Computed values

| Compound | Space group | System | observed | Theory | Remark | Result |
|---|---|---|---|---|---|---|
| cubic GdAlF6 | Fm-3m, cubic | - | - | DFT (r2SCAN) | - | volume 16.3 Å³/atom |
| rhombohedral CaMn2SnO6 | R3, rhombohedral | - | - | the RPA on the spins' coupling (on r2SCAN+U's orbitals) | - | lead of parallel spins by the RPA -19 meV per magnetic atom |
| tetragonal CaPd5As2 | I4/mmm, tetragonal | - | - | DFT (r2SCAN) | - | net moment 0.00 μB/atom |
| tetragonal Fe5GeB2 | I4/mcm, tetragonal | (001) face | - | DFT (r2SCAN) | - | work function 4.82 eV |
| Y2PtGa3 | Cm | - | - | DFT (r2SCAN) | - | density 8.11 g/cm³; energy above competing phases 26 meV/atom; cohesive energy 4.70 eV/atom; states at Fermi level 0.38 per eV per atom |
| orthorhombic triiron boride | Pnma, orthorhombic | (111) face | - | DFT (r2SCAN) | - | work function 4.03 eV |
| trigonal Zn3MnS4 | P3m1, trigonal | - | - | HSEsol | - | energy of formation -1.02 eV/atom |
| orthorhombic Li4ZnN2 | Immm, orthorhombic | - | - | DFT (r2SCAN) | - | shear modulus 25 GPa; Young's modulus 64 GPa |
| Cs3ScF6 | P21/c | no spin | - | r2SCAN+rVV10 | - | density 4.31 g/cm³; cohesive energy 4.76 eV/atom |
| X2-lutetium monosilicate | - | (11-1) face | - | DFT (r2SCAN) | - | surface energy 1.32 J/m2 |
| rhombohedral Ba3Sr2Cl10 | R-3m, rhombohedral | - | - | hybrid DFT (HSE06) | - | calculated band gap 6.62 eV |
| chalcopyrite BeSiP2 | - | (101) face | - | DFT (r2SCAN) | - | surface energy 1.29 J/m2 |
| orthorhombic MnCo6Al5 | Cmmm, orthorhombic | - | - | DFT (r2SCAN) | - | bulk modulus 179 GPa |
| tetragonal Mg2Ni2H5 | P4/mmm, tetragonal | - | - | DFT (PBEsol) | - | bulk modulus 100 GPa |
| trigonal GeAs4Te7 | P-3m1, trigonal | - | - | rev-vdW-DF2 | - | energy of formation -0.02 eV/atom |
| orthorhombic EuAl | Pmmn, orthorhombic | - | - | DFT (r2SCAN) | - | density 5.56 g/cm³; energy above competing phases -15 meV/atom; cohesive energy 3.28 eV/atom; states at Fermi level 0.78 per eV per atom |
| monoclinic ScHf5N6 | C2/m, monoclinic | - | - | DFT (r2SCAN) | - | volume 11.5 Å³/atom |
| orthorhombic Ga2SnGeSe6 | Fdd2, orthorhombic | (001) face | - | r2SCAN+rVV10 | may be polar | surface energy 0.35 J/m2 |
| β-tricalcium dinitride | - | - | Ca3N2 (α, anti-bixbyite, Ia-3): band gap = 1.55 eV | hybrid DFT (HSE06) | - | calculated least direct gap 1.83 eV |
| tetragonal PbMg2F6 | P4/mmm, tetragonal | - | - | AFQMC on cohesion (with the RPA's size correction) | - | cohesive energy by AFQMC 4.634 eV per atom; share of the cohesive energy that comes from correlation 28 % |
| Ti2AlN MAX phase | - | - | - | DFT (r2SCAN) | - | net moment 0.00 μB/atom |
| Ni2In-type dirubidium sulfide | - | (11-22) face | - | DFT (r2SCAN) | - | surface energy 0.23 J/m2 |
| orthorhombic aluminium tetraoxycarbide (Al4CO4) | Cmc2_1, orthorhombic | - | volume = 12.46 Å³/atom (diffraction) | DFT (r2SCAN) | - | volume 12.4 Å³/atom |
| tetragonal Ni2O(SO4) | I4_1/amd, tetragonal | - | - | r2SCAN+U | - | volume 10.9 Å³/atom |